{"formula": "Hf2SnSiO8", "sg": "I-4m2, No. 119", "case": "-4.5% (110) biaxial strain", "xc": "r2SCAN", "hole effective mass mh* harmonically averaged over directions [m_e]": 3.622, "E_strained − E_unstrained [meV per atom]": 51.57, "average in-plane normal stress (+ tensile, − compressive) [GPa]": -15.90}
{"formula": "KCdF3", "sg": "Pm-3m, No. 221", "case": "with the lattice vectors of KZnF3", "xc": "r2SCAN", "polycrystalline Poisson's ratio ν (Hill average)": 0.422}
{"formula": "GeBr4", "sg": "P-43m, No. 215", "case": "+4.5% (001) biaxial strain, out-of-plane dimension fixed", "xc": "rev-vdW-DF2", "remark": "doubtful", "effective mass of electrons [m_e]": 0.59}
{"formula": "Mn6RuPtN2", "sg": "P4/mmm, No. 123", "case": "-1.5% (001) biaxial strain", "xc": "PBE", "remark": "doubtful", "magnetic moment per atom [Bohr magnetons per atom]": 1.01}
{"formula": "h-BN", "case": "+3.6% [1-100] uniaxial strain", "xc": "rev-vdW-DF2", "E_strained − E_unstrained [meV per atom]": 28.57, "uniaxial stress (tension positive) [GPa]": 28.18}
{"formula": "beta-CoGa", "xc": "PET-MAD-S 1.6 (machine-learned potential)", "volume [Å^3/atom]": 11.4, "measured": "volume 11.98 Å³/atom (diffraction)"}
{"formula": "ScGa2AlO6", "sg": "R3, No. 146", "case": "R3 ordering, 46% unlike pairs", "xc": "PBE", "theoretical bandgap [eV]": 3.91}
{"formula": "demicheleite-(Cl) (BiSCl)", "sg": "Pnma, No. 62", "case": "+4.5% [001] uniaxial strain", "xc": "PBE+D3(BJ)", "lattice constant a [Å]": 7.594, "b lattice parameter [Å]": 3.965, "cell parameter along the c axis [Å]": 10.22, "D_calc [g/cm3]": 5.968, "mean nearest-neighbour distance [Å]": 2.734, "min. S–1NN distance [Å]": 2.638, "measured": "BiSCl (Pnma): a = 7.751, b = 3.995, c = 9.992 Å (diffraction, on the paper's own axes); unstrained BiSCl (Pnma): density 6.04 g/cm³ (298 K, X-ray)"}
{"formula": "Ba2ZrHfO6", "sg": "P4/mmm, No. 123", "xc": "MACE-MPA-0+D3(BJ) (machine-learned potential)", "ΔEf [eV atom⁻¹]": -3.54}
{"formula": "FeNiSi4", "sg": "R-3m", "xc": "optB86b-vdW", "remark": "doubtful: it includes the strain energy of another functional's geometry", "ΔEf [eV atom⁻¹]": -0.36}
{"formula": "ScIn2Al2N5", "sg": "C2/m, No. 12", "xc": "PET-OMat-S (machine-learned potential)", "lowest ω_opt(Γ) (< 0 if imaginary) [1/cm]": -213.1}
{"formula": "double perovskite Cs2KInF6", "xc": "PBE", "effective mass of electrons [m_e]": 0.57}
{"formula": "tetragonal SrC2", "sg": "I4/mmm, No. 139", "case": "+1% [001] uniaxial strain", "xc": "PBE", "average lateral strain [%]": -0.147}
{"formula": "InGaAlSb3", "sg": "Cm", "case": "Cm order with 57% unlike pairs", "xc": "PET-OMat-S (machine-learned potential)", "bulk modulus B [GPa]": 42}
{"formula": "BaNbO2S", "sg": "P4/mmm", "xc": "PBE", "electronic DOS in a window of about ±0.2 eV centered on the Fermi energy [states/eV per atom]": 0.265, "polycrystalline shear modulus in the Voigt-Reuss-Hill approximation [GPa]": 67.14, "VRH Young's modulus [GPa]": 170.1, "single-crystal elastic constant C11 [GPa]": 251.0, "single-crystal elastic constant C12 [GPa]": 127.1, "single-crystal elastic constant C13 [GPa]": 41.49}
{"formula": "CdHgSTe", "sg": "P3m1, No. 156", "case": "+1% [0001] uniaxial strain", "xc": "SevenNet-0+D3(BJ) (machine-learned potential)", "lowest ω_opt(Γ) (< 0 if imaginary) [1/cm]": 22.38}
{"formula": "lithium niobite (LiNbO2)", "case": "+1% (11-20) biaxial strain", "xc": "PET-MAD-S 1.6 (machine-learned potential)", "E_strained − E_unstrained [meV per atom]": 1.800, "average in-plane normal stress (+ tensile, − compressive) [GPa]": 2.920}
{"formula": "YBi2FeO6", "sg": "R3, No. 146", "xc": "PET-OMat-S (machine-learned potential)", "single-crystal elastic constant C44 [GPa]": 35.16, "polycrystalline Poisson's ratio ν (Hill average)": 0.334, "polycrystalline longitudinal elastic wave velocity vl [km/s]": 4.259, "vt (polycrystal) [km/s]": 2.128, "Debye temperature from elastic constants [K]": 291.6}
{"formula": "CoSO4", "sg": "Cmcm, No. 63", "case": "pressurized to 1.5 GPa", "xc": "PBE", "lattice constant a [Å]": 5.232, "b lattice parameter [Å]": 7.926, "cell parameter along the c axis [Å]": 6.583, "D_calc [g/cm3]": 3.771, "mean nearest-neighbour distance [Å]": 1.577, "min. O–1NN distance [Å]": 1.479, "measured": "CoSO4 (Cmcm): a = 5.198 Å (298 K, powder X-ray diffraction, on the paper's own axes); CoSO4 (low-temperature orthorhombic, NiSO4 type, Cmcm) at ambient pressure: density 3.87 g/cm³ (powder, 298 K)"}
{"formula": "Pt3NiGeSi3", "sg": "Pm, No. 6", "xc": "PBE", "volume [Å^3/atom]": 15.0}
{"formula": "Hf4CN2", "sg": "I4/mmm, No. 139", "xc": "r2SCAN", "D_calc [g/cm3]": 13.29, "mean nearest-neighbour distance [Å]": 2.235, "lattice constant a [Å]": 4.522, "cell parameter along the c axis [Å]": 9.218, "avg. 1NN shell distance (Hf site) [Å]": 2.265}
{"formula": "simple cubic Sb", "case": "pressurized to 1 GPa", "xc": "PBE", "electronic DOS in a window of about ±0.2 eV centered on the Fermi energy [states/eV per atom]": 0.492, "average vF [10⁵ m/s]": 15.72}
{"formula": "ordered Sn0.25Si0.25Ge0.5", "sg": "P-4m2, No. 115", "xc": "PET-MAD-S 1.6 (machine-learned potential)", "remark": "without LO-TO splitting", "highest Γ-point phonon frequency [1/cm]": 376}
{"formula": "Y2S3", "case": "sheet", "xc": "PBE", "average in-plane Young's modulus of the sheet [N/m]": 77.84}
{"formula": "ZrCd3", "sg": "Pm-3m", "xc": "PET-MAD-S 1.6 (machine-learned potential)", "bulk modulus B [GPa]": 72}
{"formula": "NbWS4", "sg": "P-6m2", "xc": "r2SCAN+rVV10", "volume [Å^3/atom]": 18.9}
{"formula": "AgCoO2", "sg": "R-3m", "case": "-0.75% uniaxial strain along [0001]", "xc": "r2SCAN", "remark": "without LO-TO splitting", "highest Γ-point phonon frequency [1/cm]": 674}
{"formula": "InTe", "case": "isolated sheet, with the lattice vectors of InSe", "xc": "HSE06@PBE", "ionization potential (IP) [eV]": 5.34}
{"formula": "Ca3ZnO4", "sg": "P4/mmm, No. 123", "case": "with the lattice vectors of Ca3CdO4", "xc": "PBEsol", "mean nearest-neighbour distance [Å]": 2.247, "average nearest-neighbor distance at the 6-coordinate Zn site [Å]": 2.316}
{"formula": "CdZnTe2", "sg": "P3m1", "case": "-1% uniaxial strain along [11-20]", "xc": "rev-vdW-DF2", "hole effective mass mh* harmonically averaged over directions [m_e]": 0.141, "E_strained − E_unstrained [meV per atom]": 0.376, "uniaxial stress (tension positive) [GPa]": -0.414}
{"formula": "ordered Ge0.75Si0.25", "sg": "R-3m, No. 166", "case": "+1.5% (0001) biaxial strain, out-of-plane dimension fixed", "xc": "HSEsol", "theoretical minimum direct band gap [eV]": 0.648}
{"formula": "Pb8SSe7", "sg": "Amm2", "xc": "rev-vdW-DF2", "hole effective mass mh* harmonically averaged over directions [m_e]": 0.116}